First-principles data

At the PET-OMAD-S (machine-learned potential) level, MoTiHf2N4 (R3m) (remark: without LO-TO splitting) shows a highest phonon wavenumber at q = 0 (without LO–TO splitting) of 581 1/cm. At the DFT-PBEsol level, Ga2BP3 (Imm2) (remark: without LO-TO splitting) shows a highest phonon wavenumber at q = 0 (without LO–TO splitting) of 696 1/cm. According to MACE-MPA-0 (machine-learned potential), LaSi2TaO8 (I-4m2) (remark: without LO-TO splitting) has a highest phonon wavenumber at q = 0 (without LO–TO splitting) of 1001 1/cm. At the DFT-PBEsol level, O3-NaRhO2 (R-3m) (+3% biaxial strain in the (0001) plane) (remark: without LO-TO splitting) shows a highest phonon wavenumber at q = 0 (without LO–TO splitting) of 483 1/cm. At the r2SCAN+D4 level, Bi5Sb3 (R3m) (remark: without LO-TO splitting) shows a highest phonon wavenumber at q = 0 (without LO–TO splitting) of 135 1/cm. According to PET-OMat-S (machine-learned potential), Ni6AuHg (P-6m2) (remark: without LO-TO splitting) has a highest phonon wavenumber at q = 0 (without LO–TO splitting) of 243 1/cm. According to DFT-PBEsol, Co2GaAl (P4/mmm) (+3% uniaxial strain along [110], other dimensions held) (remark: without LO-TO splitting) has a highest phonon wavenumber at q = 0 (without LO–TO splitting) of 353 1/cm. According to DFT-PBE, MoNb (Pm-3m) (remark: without LO-TO splitting) has a highest phonon wavenumber at q = 0 (without LO–TO splitting) of 249 1/cm. At the MACE-MPA-0 (machine-learned potential) level, PdPtFeMn (P4mm) (remark: not the ground state; without LO-TO splitting) shows a highest phonon wavenumber at q = 0 (without LO–TO splitting) of 230 1/cm. According to PBE+D3(BJ), NaBCl4 (Cmcm) (remark: without LO-TO splitting) has a highest phonon wavenumber at q = 0 (without LO–TO splitting) of 686 1/cm. According to DFT-PBEsol, GaAl2As3 (P3m1) (-0.8% uniaxial strain along [1-100]) (remark: without LO-TO splitting) has a highest phonon wavenumber at q = 0 (without LO–TO splitting) of 370 1/cm. At the DFT-PBEsol level, ZrSnCa2O6 (Fm-3m) (P = 20 GPa) (remark: without LO-TO splitting) shows a highest phonon wavenumber at q = 0 (without LO–TO splitting) of 1006 1/cm. Measurements on Sn (β-Sn, I41/amd) find a highest zone-centre phonon of 132.5 cm⁻¹ (Γ5 mode, neutron scattering). At the DFT-PBEsol level, hexagonal diamond Sn (P63/mmc) (remark: without LO-TO splitting) shows a highest phonon wavenumber at q = 0 (without LO–TO splitting) of 189 1/cm. At the DFT (LDA) level, PbO (Pmn21) ((010) in-plane biaxial strain of +0.8%) (remark: doubtful; without LO-TO splitting) shows a highest phonon wavenumber at q = 0 (without LO–TO splitting) of 413 1/cm. In experiments on unstrained CdTe (F-43m), the highest zone-centre phonon is 141 cm⁻¹ (Raman scattering). According to DFT-PBEsol, zinc-blende CdTe (F-43m) (+1.5% biaxial strain in the (001) plane, other dimensions held) (remark: without LO-TO splitting) has a highest phonon wavenumber at q = 0 (without LO–TO splitting) of 135 1/cm. According to DFT (LDA), CuAu-ordered AlGaAs2 (remark: without LO-TO splitting) has a highest phonon wavenumber at q = 0 (without LO–TO splitting) of 373 1/cm. Experimentally, TiO2 (rutile, P42/mnm) has a highest zone-centre phonon of 826 cm⁻¹ (single crystal, B2g mode). According to DFT-PBE, TiO2 (P42/nmc) (remark: without LO-TO splitting) has a highest phonon wavenumber at q = 0 (without LO–TO splitting) of 638 1/cm. At the DFT (LDA) level, D019 Al3Y (P63/mmc) ((0001) in-plane biaxial strain of -3.6%) (remark: without LO-TO splitting) shows a highest phonon wavenumber at q = 0 (without LO–TO splitting) of 321 1/cm. According to PET-OMat-S (machine-learned potential), PtSrAs (P63/mmc) (under uniaxial strain of -2.4% in the [1-100] direction) (remark: without LO-TO splitting) has a highest phonon wavenumber at q = 0 (without LO–TO splitting) of 210 1/cm. According to PET-OMAD-S (machine-learned potential), GaCaGeH (P3m1) (remark: without LO-TO splitting) has a highest phonon wavenumber at q = 0 (without LO–TO splitting) of 1177 1/cm. At the PET-MAD-S 1.6 (machine-learned potential) level, WHfO5 (Pmma) (P = 10 GPa) (remark: without LO-TO splitting) shows a highest phonon wavenumber at q = 0 (without LO–TO splitting) of 1046 1/cm. Experimentally, unstrained SnO2 (P42/mnm) has a highest zone-centre phonon of 781 cm⁻¹ (Raman). According to rigid-ion Morse (force field), rutile SnO2 (P42/mnm) (+3% uniaxial strain along [001]) (remark: without LO-TO splitting) has a highest phonon wavenumber at q = 0 (without LO–TO splitting) of 852 1/cm. According to CHGNet 0.3.0 (machine-learned potential), AuCa2As (Fm-3m) ((110) in-plane biaxial strain of -1.5%) (remark: without LO-TO splitting) has a highest phonon wavenumber at q = 0 (without LO–TO splitting) of 151 1/cm. At the MACE-MPA-0 (machine-learned potential) level, Ag5AsBr2 (R-3m) (remark: without LO-TO splitting) shows a highest phonon wavenumber at q = 0 (without LO–TO splitting) of 189 1/cm. When Ta2NiS5 (Cmcm) is measured, the highest zone-centre phonon is 393 cm⁻¹ (the highest Raman-active mode, by Raman scattering, on a single crystal). At the PBE+D3(BJ) level, Ta2NiS5 (Cmcm) (+1% biaxial strain in the (010) plane) (remark: without LO-TO splitting) shows a highest phonon wavenumber at q = 0 (without LO–TO splitting) of 394 1/cm. At the DFT-PBEsol level, Zr2PbSrO6 (I-42m) ((001) in-plane biaxial strain of -3%) (remark: without LO-TO splitting) shows a highest phonon wavenumber at q = 0 (without LO–TO splitting) of 817 1/cm. According to DFT-PBEsol, SnHf2SiO8 (I-4m2) (remark: without LO-TO splitting) has a highest phonon wavenumber at q = 0 (without LO–TO splitting) of 934 1/cm. According to PET-MAD-S 1.6 (machine-learned potential), KSr2AsI2 (P-6m2) (remark: without LO-TO splitting) has a highest phonon wavenumber at q = 0 (without LO–TO splitting) of 173 1/cm. According to PET-OMat-S (machine-learned potential), ZnMgO2 (P-4m2) (+5.4% shear, axes [110] and [001]) (remark: without LO-TO splitting) has a highest phonon wavenumber at q = 0 (without LO–TO splitting) of 592 1/cm. At the DFT-r2SCAN level, C15 Pt2Sr (remark: without LO-TO splitting) shows a highest phonon wavenumber at q = 0 (without LO–TO splitting) of 190 1/cm. As measured, BAs (zinc blende, F-43m) has a highest zone-centre phonon of 698 cm⁻¹ (single crystal, 294 K, Raman spectroscopy). According to rev-vdW-DF2, BAs (P3m1) (remark: without LO-TO splitting) has a highest phonon wavenumber at q = 0 (without LO–TO splitting) of 823 1/cm. At the DFT (LDA) level, Ga2TeSe (P-6m2) (remark: without LO-TO splitting) shows a highest phonon wavenumber at q = 0 (without LO–TO splitting) of 300 1/cm.